Computed values

MoAlB MAB phase (space group Cmcm); r2SCAN; density of states within about 0.4 eV of the Fermi level: 0.211 states/eV per atom
CdSnCl4 (space group C2/m); rev-vdW-DF2; lattice constant a: 11.65 Å; lattice constant b: 4.007 Å; lattice constant c: 7.135 Å; density: 3.804 g/cm³; mean distance to the nearest neighbour: 2.699 Å; β of the conventional cell: 102.3 °
ordered SnS1.25Te0.25Se0.5 (space group Cm); PBE (remark: doubtful: it includes the strain energy of another functional's geometry); energy of mixing from Sn4S5Se3 and Sn4S5Te3 in the Cm structure: 6.023 meV/atom
GaAlBAs3 (space group P3m1), (11-20) surface, 3.8 Å film; PBE; electron affinity: 3.9 eV
TaNb (space group Cmme), (010) surface, 9.4 Å film; PW91 (remark: doubtful: it includes the strain energy of another functional's geometry); surface energy: 2.2 J/m2
Fe6As2P (space group P-6); PBE; energy of formation: -0.2 eV/atom
skippenite (Bi2Se2Te) (space group R-3m); r²SCAN+D3(BJ); calculated smallest direct gap: 0.787 eV; vs experiment: Bi2Se2Te (alloy, R-3m): band gap = 0.25 eV (ARPES at 10-80 K)
Hf2TiCN2 (space group P-3m1), Sn dopant on a Ti site, 1/4 substitution; PBE; lattice constant a: 3.220 Å; lattice constant c: 7.779 Å; mean distance from the doped site to its 6 nearest neighbours: 2.251 Å; change in volume per atom: 2.901 %
Ga2InN3 (space group P21/m); PBEsol (remark: doubtful); density of states within about 0.4 eV of the Fermi level: 0.015 states/eV per atom
ordered Sn0.25Ge0.25Si0.5O2 (space group Pm); PBEsol; bulk modulus: 246 GPa
LiNH2O3 (space group P21/c); r2SCAN (remark: doubtful); hole mass (harmonic mean over directions): 6.209 m_e
PtPdNi2SiGe3 (space group Pm); r2SCAN; density of states within about 0.4 eV of the Fermi level: 0.333 states/eV per atom; energy of mixing from PtPdNi2Ge4 and PtPdNi2Si4 in the Pm structure: 7.675 meV/atom
GaAlBiAs (space group I212121); PET-OMat-S (machine-learned potential); shear modulus (Hill average): 28.61 GPa; Young's modulus (Hill average): 71.17 GPa; highest zone-centre vibration of the computed cell: 327.3 cm⁻¹; energy of mixing from GaAlBi2 and GaAlAs2 in the P-4m2 structure: 27.21 meV/atom
ZrVP (space group Pnma), (100)-oriented surface, 9.8 Å thick film; PBEsol; surface energy: 2.6 J/m2
ordered GaSe0.25S0.75 (space group P3m1), neutral missing S atom (site 2 of 3), 32-atom supercell at -0.8% equibiaxial strain parallel to (0001), pure elements as reservoirs; PBE (remark: doubtful: it includes the strain energy of another functional's geometry); defect formation energy: 2.8 eV
Ni3Fe (space group I4/mmm), Ga dopant on a Fe site, 1/8 substitution; PBEsol; lattice constant a: 3.490 Å; lattice constant c: 6.981 Å; mean distance from the doped site to its 12 nearest neighbours: 2.493 Å; change in volume per atom: 0.398 %